Computed values

PBEsol gives Li2Cu2TiS4 (No. 121) an average volume per atom of 18 Å³ per atom.
PBEsol predicts that GeGa2O4 (No. 40) (+1% biaxial strain in the (010) plane) has an average volume per atom of 15 Å³ per atom.
r2SCAN gives Hf2Pd3Ag (No. 99) an average volume per atom of 17 Å³ per atom.
PET-OMat-S (machine-learned potential) gives TiNbCoAl5 (P4/mmm) an average volume per atom of 15 Å³ per atom.
r2SCAN predicts that Pb2Cd2S3Se (No. 166) has an average volume per atom of 24 Å³ per atom.
HSE06 gives ScAg (No. 63) an average volume per atom of 21 Å³ per atom. As measured, ScAg (Pm-3m) has a volume of 19.86 Å³/atom (diffraction).
r2SCAN predicts that In3Au6BiSb2 (P1) has an average volume per atom of 22 Å³ per atom.
BEEF-vdW predicts that LiO8 (No. 8) (at 6 GPa) has an average volume per atom of 10 Å³ per atom.
PBEsol predicts that InGa3N4 (No. 160) has an average volume per atom of 12 Å³ per atom.
GAM predicts that Ti3Ir2AgGaAl2 (No. 38) has an average volume per atom of 16 Å³ per atom.
LDA predicts that HgIn2Se2 (No. 166) (remark: doubtful: it relaxed to a cell whose proportions differ from the given one's by over 8%) has an average volume per atom of 27 Å³ per atom.
PET-MAD-S 1.6 (machine-learned potential) predicts that Sc2InN3 (No. 71) has an average volume per atom of 12 Å³ per atom.